We ran r2SCAN on Ca2Pd3Si (space group R-3m) (-1% biaxial strain in the (11-20) plane) and found that its lowest zone-center optical phonon frequency (negative if imaginary) is 82.01 1/cm.

We ran rVV10 on MoBr6 (space group R-3) (at 4 GPa) and found that its volume is 25.5 Å3/atom.

We ran r2SCAN on L10 CoPt (+1% uniaxial strain along [001]) (remark: without LO-TO splitting) and found that its highest-frequency Γ mode without LO–TO splitting is 205 1/cm.

We ran HSE12+SOC on ZrNbC (space group P-62m) and found that its calculated band gap is 0.00 eV.

When AgPd5Al4 (space group P4/mmm) is calculated with LDA, the volume is 14.0 Å3/atom.

We ran HSE12s on La2NiP2 (space group I4/mmm) (+3% biaxial strain in the (100) plane) (remark: without LO-TO splitting) and found that its highest-frequency Γ mode without LO–TO splitting is 351 1/cm.

We ran r2SCAN+SOC on Nb4VCrC2N4 (space group Cm) and found that its volume is 10.2 Å3/atom.

When CsAuF5 (space group C2/m) is calculated with PBEsol, the θD from elastic constants is 164.4 K.

When BaSr2NiO4 (space group C2/c) is calculated with optB88-vdW, the maximum site-projected spin moment is 1.255 μB.

When MnPtF6 (space group R-3) (+2% uniaxial strain along [11-20]) is calculated with PBEsol+DMFT, the maximum dynamically screened moment of a d shell in the paramagnetic state is 4.879 μB and the maximum short-time (τ = 0) d-shell moment is 4.892 μB.

When CuAlTe2 (space group I-42d) (+3% biaxial strain in the (100) plane) is calculated with MACE-MPA-0+D3(BJ) (machine-learned potential), the volume is 27.6 Å3/atom.

We ran PET-OMat-S (machine-learned potential) on LiCu2N2 (space group I4/mmm) (remark: without LO-TO splitting) and found that its highest-frequency Γ mode without LO–TO splitting is 893 1/cm.

We ran PBEsol on BaMgAg2Al (space group I-4m2) and found that its ab-plane ρ × λ is 12.04 10⁻¹⁶ Ω m², its out-of-plane (c-axis) ρλ product is 26.46 10⁻¹⁶ Ω m², its VRH Poisson's ratio is 0.365, its polycrystalline longitudinal elastic wave velocity vl is 3.515 km/s, its shear sound speed (polycrystalline) is 1.622 km/s and its θD from elastic constants is 188.2 K.

When Sc2HfGaC (space group P4/mmm) is calculated with LDA, the calculated band gap is 0.00 eV.

We ran HSE06+D3 on antimonselite (Sb2Se3) (-3% biaxial strain in the (100) plane, other dimensions held) (remark: without LO-TO splitting) and found that its highest-frequency Γ mode without LO–TO splitting is 241 1/cm. When Sb2Se3 (Pnma) is measured, the highest zone-centre phonon is 213 cm⁻¹ (at 300 K, by Raman spectroscopy, on a single crystal).

When Cs2ZnSn (space group Cmcm) is calculated with HISS, the bulk elastic modulus is 12 GPa.

We ran BEEF-vdW on C11b Cr2Al (space group I4/mmm) and found that its DOS near EF (about ±0.2 eV) is 0.895 states/eV per atom and its ⟨vF⟩ is 2.610 10⁵ m/s.

When beta-Mg2Si (-3.6% uniaxial strain along [001]) is calculated with SCAN, the volume is 20.6 Å3/atom. In the lab, unstrained Mg2Si (Fm-3m) shows a volume of 21.22 Å³/atom (diffraction).

We ran WC on Y4Al2O (space group I4/mmm) (on the lattice of Y4In2O) and found that its calculated band gap is 0.00 eV.

We ran SevenNet-0 (machine-learned potential) on Ag3SO4F (space group P-43m) and found that its GH is 2.27 GPa, its modulus of elasticity (Hill average) is 6.70 GPa, its elastic constant C11 is 53.82 GPa, its elastic constant C12 is 52.92 GPa, its elastic constant C44 is 5.57 GPa and its VRH Poisson's ratio is 0.479.

When Ti2ZrC3 (space group Immm) (on the lattice of Ti2VC3) is calculated with PBEsol, the DOS near EF (about ±0.2 eV) is 0.136 states/eV per atom, the free-carrier plasma energy averaged over all directions is 3.642 eV and the mean ρ0 × λ over crystal directions is 24.48 10⁻¹⁶ Ω m².

When stannite-type Cu2CdSiTe4 (-1% uniaxial strain along [100]) is calculated with LDA, the calculated min. direct gap is 0.265 eV.

We ran LDA on Lu3Y2GaN6 (space group P-6m2) and found that its harmonic average of the effective mass of holes over crystal directions is 0.293 m0.

When CaGe2Al2 (space group P4/nmm) is calculated with BEEF-vdW, the volume is 21.6 Å3/atom. Experiment gives CaGe2Al2 (P-3m1) a volume of 21.68 Å³/atom (293 K, diffraction).

When BaPdAlSi2 (space group I4mm) is calculated with WC, the DOS near EF (about ±0.2 eV) is 0.326 states/eV per atom.

When YGaAl2N4 (space group Pmm2) is calculated with r2SCAN+D3(BJ)-ATM, the calculated min. direct gap is 2.965 eV.

When La3NOSeS (space group Cm) is calculated with LDA (remark: doubtful: it includes the strain energy of another functional's geometry), the enthalpy of formation is -2.46 eV atom⁻¹.

We ran PBEsol on KNbO2 (space group R3m) (remark: doubtful) and found that its electron effective mass m* is 0.69 m0.

We ran r2SCAN on TeO2 (space group Fdd2) (+1% biaxial strain in the (001) plane) and found that its volume is 16.1 Å3/atom. Experimentally, unstrained TeO2 (P41212) has a volume of 14.70 Å³/atom (diffraction).

We ran r2SCAN on TaSi2C3 (space group P3m1) and found that its bulk elastic modulus is 216 GPa.

We ran HSEsol on Sc4SiGeS2 (space group I-4m2) (on the lattice of Y4SiGeS2) and found that its DOS near EF (about ±0.2 eV) is 0.077 states/eV per atom.

We ran r2SCAN on RbScS2 (space group P63/mmc) and found that its calculated min. direct gap is 2.928 eV.